{"formula": "(1 1 0) AuBi surface", "sg": "Fm-3m", "case": "10.3 Å slab", "xc": "r²SCAN", "workfunction [eV]": 4.51}
{"formula": "SrAgCu2Sb2", "sg": "P-3m1", "case": "hafnium dopant on a strontium site (HfSr), 1 in every 4 substituted", "xc": "vdW-DF-cx", "electronic DOS in a window of about ±0.4 eV centered on the Fermi energy [states/eV per atom]": 0.295}
{"formula": "Co5Ga4Al", "sg": "P4/mmm", "xc": "GGA-PBEsol", "compression modulus [GPa]": 200}
{"formula": "černýite (Cu2CdSnS4)", "case": "silver dopant on a copper site (AgCu), 1 in every 8 substituted", "experiment": "undoped Cu2CdSnS4 (tetragonal, I-42m): band gap 1.39 eV", "xc": "CAM-B3LYP", "remark": "doubtful", "calculated largest energy gap near the Fermi level [eV]": 3.672}
{"formula": "RhCuAl2", "sg": "Fm-3m", "case": "neutral rhodium monovacancy (VRh), 32 atoms/cell", "xc": "r2SCAN+SOC", "electronic DOS in a window of about ±0.4 eV centered on the Fermi energy [states/eV per atom]": 0.361}
{"formula": "VNbO4", "sg": "P-421m", "xc": "PET-OMat-S (machine-learned potential)", "lowest Γ-point phonon frequency excluding acoustic modes (imaginary reported as negative) [cm-1]": 85.91}
{"formula": "Sc5Al3", "sg": "I4/mmm", "xc": "HSE", "electronic DOS in a window of about ±0.2 eV centered on the Fermi energy [states/eV per atom]": 0.573}
{"formula": "MgSn2O5", "sg": "Cmc2_1", "xc": "GGA-PBEsol", "compression modulus [GPa]": 141}
{"formula": "Co4N", "sg": "Pm-3m", "experiment": "Co4N (Pm-3m): ordered moment 1.43 μB (film, for Co, 300 K, XMCD)", "xc": "GGA-PBEsol", "electronic DOS in a window of about ±0.4 eV centered on the Fermi energy [states/eV per atom]": 1.208, "spin polarization around the Fermi energy [%]": -70.56, "largest local magnetic moment (spin contribution) [μB]": 1.926}
{"formula": "CoPt3", "sg": "I4/mmm", "case": "iron dopant on a cobalt site (FeCo), 1 in every 8 substituted", "xc": "vdW-DF2", "electronic DOS in a window of about ±0.4 eV centered on the Fermi energy [states/eV per atom]": 1.299, "spin polarization around the Fermi energy [%]": -22.65, "net spin magnetisation per cell [μB]": 21.08, "largest local magnetic moment (spin contribution) [μB]": 2.880}
{"formula": "hedyphane (Ca2Pb3As3O12Cl)", "xc": "r²SCAN", "shear modulus (VRH average) [GPa]": 26.90, "polycrystalline Young's modulus (Hill) [GPa]": 71.21, "elastic constant C11 [GPa]": 100.2, "elastic constant C12 [GPa]": 36.30, "elastic constant C13 [GPa]": 52.68, "elastic constant C33 [GPa]": 134.0}
{"formula": "(11-20) TiIrGe surface", "sg": "P-6m2", "case": "10.6 Å slab", "xc": "optB88-vdW", "electronic DOS in a window of about ±0.2 eV centered on the Fermi energy [states/eV per atom]": 0.935}
{"formula": "TeSeF", "sg": "P-1", "xc": "LDA", "remark": "doubtful: it includes the strain energy of another functional's geometry", "enthalpy of formation [eV/atom]": -0.87}
{"formula": "TiNiAl6", "sg": "C2/m", "case": "(010) surface, 7.8 Å film", "xc": "GGA-PBEsol", "electronic DOS in a window of about ±0.2 eV centered on the Fermi energy [states/eV per atom]": 0.666}
{"formula": "(1 0 0) Y3Cu2 surface", "sg": "Cmmm", "case": "8.9 Å slab", "xc": "HSE", "workfunction [eV]": 3.10}
{"formula": "D022 VAl3", "case": "mercury dopant on an aluminum site (Hg(Al)) (site 2 of 2), 1 in every 27 substituted", "xc": "mBEEF", "electronic DOS in a window of about ±0.4 eV centered on the Fermi energy [states/eV per atom]": 0.322}
{"formula": "beta-Nb2C", "experiment": "Nb2C (Mo2C type, hexagonal, P63/mmc): formation enthalpy -190 kJ/mol (298 K)", "xc": "rev-vdW-DF2", "remark": "doubtful: it includes the strain energy of another functional's geometry", "enthalpy of formation [eV/atom]": -0.56}
{"formula": "(1 0 0) LaPtRhGe2 surface", "sg": "P4/nmm", "case": "4.3 Å slab", "xc": "r²SCAN", "workfunction [eV]": 3.89}
{"formula": "Br2ICl", "sg": "C2/m", "xc": "rev-vdW-DF2", "effective mass of electrons [m_0]": 1.53}
{"formula": "(1 0 0) W4Cr5 surface", "sg": "I4/mmm", "case": "8.9 Å slab", "xc": "r2SCAN+rVV10", "workfunction [eV]": 4.17}
{"formula": "Ba3Sr2Ca", "sg": "Cmmm", "case": "neutral interstitial strontium (Sr(i)), 24 atoms per supercell, pure elements as reference", "xc": "rMS-RPBEl", "remark": "doubtful: it includes the strain energy of another functional's geometry", "defect formation energy [eV]": 1.41}
{"formula": "(10-10) ScZr8 surface", "sg": "P6/mmm", "case": "7.4 Å slab", "xc": "HSE12", "remark": "doubtful: it includes the strain energy of another functional's geometry", "surface formation energy [J m⁻²]": 2.21}
{"formula": "(1 0 0) Ta3WMo2 surface", "sg": "Cmmm", "case": "4.6 Å slab", "xc": "HSE", "calculated band gap [eV]": 0.00}
{"formula": "FrNiBr3", "sg": "P6_3/mmc", "case": "neutral nickel monovacancy (VNi), 30 atoms/cell", "xc": "HSE", "calculated largest energy gap near the Fermi level [eV]": 2.797, "calculated HOMO-LUMO energy gap ΔEHL [eV]": 0.034, "net spin magnetisation per cell [μB]": 8, "largest local magnetic moment (spin contribution) [μB]": 1.634}
{"formula": "Sc2NbB6", "sg": "P6/mmm", "case": "neutral antisite niobium on the scandium sublattice (NbSc), 27 atoms per supercell, pure elements as reference", "xc": "r²SCAN", "defect formation energy [eV]": -0.04}
{"formula": "Fe2CoNi4", "sg": "R3m", "xc": "PET-OMat-S (machine-learned potential)", "lowest Γ-point phonon frequency excluding acoustic modes (imaginary reported as negative) [cm-1]": 53.49}
{"formula": "Ba2Cu3BiO6", "sg": "P4/mmm", "case": "neutral copper monovacancy (VCu) (10-fold site), 48 atoms/cell", "xc": "TM", "electronic DOS in a window of about ±0.4 eV centered on the Fermi energy [states/eV per atom]": 0.512}
{"formula": "Ti4MoBi", "sg": "C2/m", "xc": "GGA-PBEsol", "Debye temperature derived from elastic moduli [K]": 360.0}
{"formula": "(1 0 0) HfTaSi surface", "sg": "P4/nmm", "case": "11.3 Å slab", "xc": "SCAN+rVV10", "electronic DOS in a window of about ±0.2 eV centered on the Fermi energy [states/eV per atom]": 0.678}
{"formula": "Mg5Si3", "sg": "I4/mcm", "case": "zinc dopant on a magnesium site (ZnMg) (5-fold site), 1 in every 40 substituted", "xc": "HISS", "remark": "doubtful: the cells may differ in a second way, such as a distortion that only some of them made, so their differences needn't come from the stated change", "electronic DOS in a window of about ±0.4 eV centered on the Fermi energy [states/eV per atom]": 0.250}
{"formula": "HfCoNiZn", "sg": "F-43m", "xc": "r²SCAN", "cell parameter a [Å]": 5.981, "ρ_calc [g/cm^3]": 11.22, "mean nearest-neighbor separation [Å]": 2.590, "average distance from Hf to its 8 nearest neighbors [Å]": 2.590}
{"formula": "Sc4IrCo2", "sg": "R-3m", "case": "zinc dopant on a cobalt site (ZnCo), 1 in every 8 substituted", "xc": "rVV10", "remark": "doubtful: it includes the strain energy of another functional's geometry", "substitutional energy [eV]": -0.15}